First-principles data

1. NbAs2 [C2/m]: PBEsol cell volume per atom 17.7 Å³ per atom; vs lab value: volume 18.01 Å³/atom (295 K, diffraction)
2. ZrTe [P-6m2]: r2SCAN cell volume per atom 24.3 Å³ per atom; vs lab value: volume 23.68 Å³/atom (diffraction)
3. rhombohedral LaNiO3 [R-3c, rhombohedral]: MACE-MPA-0 (machine-learned potential) cell volume per atom 11.9 Å³ per atom; vs lab value: volume 11.30 Å³/atom (diffraction)
4. LaBiO2Te [Fmm2]: HSE06 cell volume per atom 21.1 Å³ per atom